Calculated properties

* Sb0.533Bi1.467Te3 (space group R-3m), randomly mixed alloy: DFT-HSE06 computed band-gap energy 0.7 eV
* thortveitite (Sc2Si2O7) (space group C2/m): DFT-r2SCAN computed band-gap energy 5.0 eV
* B0.967Mn0.033N (space group P63/mmc), random alloy: DFT-HSE06 (remark: The cell didn't keep the structure that is given, since its atoms moved up to 1.1 Å from their sites, so its values are those of a distorted form) computed band-gap energy 1.8 eV
* ZrSe1.5Te1.5 (space group P21/m), randomly mixed alloy: DFT-HSE06 computed band-gap energy 0.3 eV
* Ta5Ni4P4 (space group I4/m): DFT-r2SCAN computed band-gap energy 0.0 eV
* Fe2B2O5 (space group P-1): r2SCAN+U computed band-gap energy 2.9 eV [expt.: band gap = 3.6 eV (absorption edge from diffuse reflectance)]
* Y3.833Sc2.167WO12 (space group R-3), randomly mixed alloy: DFT-HSE06 computed band-gap energy 4.7 eV
* Ta0.75V1.25O5 (space group C2/c), random alloy: DFT-HSE06 computed band-gap energy 3.1 eV